First-principles data

Calculations on LiYO2 (P63/mmc) with RS-DDH yield a calculated band gap of 5.9 eV.
Calculations on Pb4PSbBr2 (P2/m) with PBEsol yield a volume of 31 Å³ per atom.
Calculations on Nb2Sr3O8 (R-3m) with r2SCAN yield a lattice constant a of 5.929 Å, a lattice constant c of 20.14 Å, a density of 4.686 g/cm³ and a mean distance to the nearest neighbour of 1.988 Å.
Calculations on Sr4Se3 (R-3m) with r²SCAN+D3(BJ) yield a density of 4.064 g/cm³, a mean distance to the nearest neighbour of 3.112 Å, a lattice constant a of 4.383 Å, a lattice constant c of 43.27 Å and a mean distance from the Sr site to its first shell of neighbours of 3.115 Å.
With r2SCAN, we obtain for Al8MoTi3 (Cm) a density of 4.078 g/cm³, a mean distance to the nearest neighbour of 2.684 Å, a lattice constant a of 7.796 Å, a lattice constant b of 7.879 Å, a lattice constant c of 6.345 Å and a β of the conventional cell of 107.9 °.
With HISS, we obtain for Ag7Co (I4/mmm) a calculated band gap of 0.0 eV.
Experiment gives InSe (3-layer polytype, R3m) a bulk modulus of 35 GPa (ultrasonic measurement). Calculations on ε-indium(II) selenide with rVV10 yield a bulk modulus of 28 GPa.
Calculations on ordered Zn0.75Hg0.25Se (Pmm2) with HSEsol (remark: doubtful) yield a hole mass (harmonic mean over directions) of 0.273 m_e.